a trigonal Pb₂SSe(11-20) slab in P3m1 (5.0 Å film) was studied in r2SCAN meta-GGA, where its electron affinity (EA) equals 2.65 eV. a trigonal InAl₂BP₄(11-20) slab in P3m1 (7.5 Å film) was studied in DFT (PBEsol), where its electron affinity (EA) equals 4.02 eV. Within DFT-LDA, a 2D slab of monoclinic SnPt₄Se₁₀ in C2/m (2 layers) is found to have an electron affinity (EA) of 4.99 eV. Within DFT (PBE), an orthorhombic SnSiO₄(010) slab in Cmmm (6.4 Å film) is found to have an electron affinity (EA) of 5.83 eV. Within DFT-LDA, a 2D slab of monoclinic SnPtSe₄ in C2/m (1 layer) is found to have an electron affinity (EA) of 4.93 eV. Within revPBE, a rhombohedral Zn₂STe(11-20) slab in R3m (8.1 Å film) is found to have an electron affinity (EA) of 3.38 eV. Within DFT (PBEsol), a trigonal Al₂PSb(11-20) slab in P3m1 (18.4 Å film) is found to have an electron affinity (EA) of 4.00 eV. When RbCl (Fm-3m) is measured, the electron affinity is 0.5 eV (film, photoelectric yield with synchrotron radiation). Within PBEsol+D3, a cubic RbCl(110) slab in Pm-3m (11.0 Å film) is found to have an electron affinity (EA) of 0.41 eV. Within revPBE, a 2D slab of SiP is found to have an electron affinity (EA) of 3.75 eV. Within DFT (PBE), a monoclinic NaScZn₄N₄(100) slab in P2/m (5.8 Å film) is found to have an electron affinity (EA) of 2.23 eV. Within WC, a (010)-oriented film of InGaN₂ (about 12 Å thick (on the ordered crystal's own axes), with Y for the outermost In) is found to have an electron affinity (EA) of 2.23 eV. Within HSE06@PBE, a rock-salt MgS(001) slab in Fm-3m (15.5 Å film) is found to have an electron affinity (EA) of 2.26 eV. A 2D slab of WMoTe₃S was studied in LAK (remark: doubtful), where its electron affinity (EA) equals 3.89 eV. Within DFT (PBEsol), a monoclinic Li₂ScBiS₄(010) slab in C2/m (9.4 Å film) is found to have an electron affinity (EA) of 3.91 eV. Within DFT (PBE), a sheet of Pd3SeS5 (remark: doubtful) is found to have an electron affinity (EA) of 5.09 eV. an orthorhombic LiP₅(100) slab in Pna2₁ (5.2 Å film) was studied in HSE06@PBE, where its electron affinity (EA) equals 3.62 eV. Within r2SCAN meta-GGA, the (11-20) surface of BeZn2SSe2 in P3m1 (9.5 Å film) is found to have an electron affinity (EA) of 3.22 eV. A 2D slab of trigonal In₂SeS in P3m1 (2 layers) was studied in PBE+D3(BJ), where its electron affinity (EA) equals 4.53 eV. Within HSE06@PBE, a trigonal InGa₅P₃As₃(10-10) slab in P31m (6.0 Å film) is found to have an electron affinity (EA) of 4.27 eV. The (110) surface of 3C-SiC in F-43m (12.4 Å film, hydrogen-capped) was studied in DFT-LDA, where its electron affinity (EA) equals 3.47 eV. an orthorhombic Si₂CGe(100) slab in Pmn2₁ (6.6 Å film) was studied in PBE+D3(BJ), where its electron affinity (EA) equals 4.30 eV. In the lab, SnS2 (P-3m1) shows an electron affinity of 4.2 eV. Within PBE+D3, a 2D slab of 2H-SnS₂ (3 layers) is found to have an electron affinity (EA) of 5.59 eV. a rhombohedral BaCO₃(11-20) slab in R3m (5.4 Å film) was studied in DFT (PBE), where its electron affinity (EA) equals 1.31 eV. The (110) surface of Cd2V2O7 in C2/m (16.6 Å film) was studied in TPSS, where its electron affinity (EA) equals 4.53 eV.